Calculations on In₄Te₂S (space group Pnnm) with r2SCAN+rVV10 yield a modulus of rigidity (G) of 16 GPa and a tensile modulus of 40 GPa. Calculations on Ag₂BiNi₂(AsO₄)₃ (space group I4₁/acd) with r2SCAN+U yield a bulk modulus B0 of 124 GPa. Calculations on LiTi4N4 (space group I4/m) with r2SCAN meta-GGA yield a modulus of rigidity (G) of 134 GPa and a tensile modulus of 325 GPa. With r2SCAN+U, we obtain for HgHfV2O8 (space group I-4) (temperature: 300) a c-axis lattice thermal conductivity at 300 K from the Boltzmann transport equation with r2SCAN+U of 2.38 W/(m·K). With r2SCAN meta-GGA, we obtain for Mg(IO₃)₂ (magnesium iodate) (space group Pa-3) a mean atomic volume of 17.1 Å³/atom. With r2SCAN meta-GGA, we obtain for Zn2WMo2O8 (space group Cmc21) a volumetric mass density of 7.35 g/cm³, a ΔE vs. competing phases of -8 meV/atom and an atomisation energy per atom of 5.45 eV atom⁻¹. With r2SCAN meta-GGA, we obtain for AgMg2AlS4 (space group Pmn21) a mean atomic volume of 22.0 Å³/atom. Calculations on sodium palladium carbide (Na₂PdC₂) (space group P-3m1) with r2SCAN meta-GGA yield a calculated bandgap energy of 1.02 eV. In experiments on it, the smallest direct gap is 2.09 eV (powder, diffuse reflectance). Calculations on scandium lead bismuth telluride (Sc₃PbBiTe) (space group P6₃mc) with r2SCAN+rVV10 yield a calculated bandgap energy of 0.00 eV. Calculations on Cr3Si-type Nb₃Si with r2SCAN meta-GGA yield a volumetric mass density of 7.69 g/cm³, a ΔE vs. competing phases of 84 meV/atom, an atomisation energy per atom of 6.40 eV atom⁻¹ and a Fermi-level density of states of 1.30 per eV per atom. Experiment gives Nb3Si (Ni3P type) a density of 7.3 g/cm³. Calculations on tetragonal β-bismuth sesquioxide with DFT (PBEsol) yield a mean atomic volume of 16.9 Å³/atom. Experiment gives it a volume of 16.91 Å³/atom (diffraction). Calculations on hafnium tantalum carbide (HfTa₂C₂) (space group R-3m) with r2SCAN meta-GGA yield a formation energy of -0.86 eV atom⁻¹.